Compound  Symmetry  System  experiment  Theory  Remark  Result
LiOH  #160  -  -  DFT (LDA)  -  direction-averaged optical dielectric constant 2.607
β-Si3N4  P63/m  -2.4% biaxial strain in the (0001) plane  unstrained Si3N4 (P63/m): electronic permittivity 4  DFT-r2SCAN  -  direction-averaged optical dielectric constant 3.994
CdZnSeS  #25  (001) in-plane biaxial strain of -2%  -  DFT-PBE  doubtful  direction-averaged optical dielectric constant 6.979
In3AlGa2P6  #157  (0001) in-plane biaxial strain of +2%  -  r²SCAN+D3(BJ)  doubtful  direction-averaged optical dielectric constant 9.042; n∞ (orientational average) 3.007
wurtzite AlN  P63mc  -  electronic permittivity 4.6, refractive index 2.11 (at 1550 nm, 300 K)  PBE+D3(BJ)  -  direction-averaged optical dielectric constant 4.523; n∞ (orientational average) 2.127; birefringence Δn (ne − no) 0.051
anatase (TiO2)  -  applied [110]–[001] shear of +4.5%  unstrained TiO2 (anatase, I41/amd): electronic permittivity 6.25 (single crystal, from square of refractive index), refractive index 2.52 (powder, pigment)  DFT-PBEsol  -  direction-averaged optical dielectric constant 6.720; n∞ (orientational average) 2.592
hexagonal La2O3  P-3m1  +2% uniaxial strain along [0001]  unstrained La2O3 (P-3m1): electronic permittivity 4 (from refractive index squared), refractive index 1.89 (at 2000 nm)  DFT (LDA)  -  direction-averaged optical dielectric constant 4.758; n∞ (orientational average) 2.181; birefringence Δn (ne − no) -0.037
zinc-blende GaP  #216  (001) in-plane biaxial strain of +0.8%  unstrained GaP (F-43m): refractive index 3.0379 (at 2000 nm, minimum deviation in a prism); unstrained GaP (zincblende, F-43m): electronic permittivity 9.036  DFT-PBE  -  direction-averaged optical dielectric constant 10.74; n∞ (orientational average) 3.277